Al1 Ba2 C4 Li1 N8 (P2₁2₁2₁)
functional: r²SCAN+rVV10
G-modulus: 20 GPa
Young's modulus: 53 GPa

B1 Co2 Dy1 Fe2 (Cmm2)
functional: DFT-r2SCAN
G-modulus: 71 GPa
Young's modulus: 185 GPa

Te1 Th2 Zn2 (R3̄m)
functional: r²SCAN+rVV10
G-modulus: 49 GPa
Young's modulus: 122 GPa

γ-Fe₂SiO₄ (Fd3̄m)
functional: r²SCAN+U
G-modulus: 71 GPa
Young's modulus: 190 GPa
measured: shear modulus 73.6 GPa (ultrasonic interferometry); Fe2SiO4 (Pnma): Young's modulus 141 GPa (296 K, from the bulk modulus and Poisson's ratio measured by Chung)

Zr3Nb2Ge3 (P63/mcm)
functional: DFT-r2SCAN
G-modulus: 73 GPa
Young's modulus: 188 GPa

HfNiBi (F-43m)
functional: r²SCAN+rVV10
G-modulus: 42 GPa
Young's modulus: 113 GPa

In1 S1 Sc2 (R3̄m)
functional: r²SCAN+rVV10
G-modulus: 48 GPa
Young's modulus: 120 GPa

Pt3 Sr2 (Cmce)
functional: DFT-r2SCAN
G-modulus: 35 GPa
Young's modulus: 93 GPa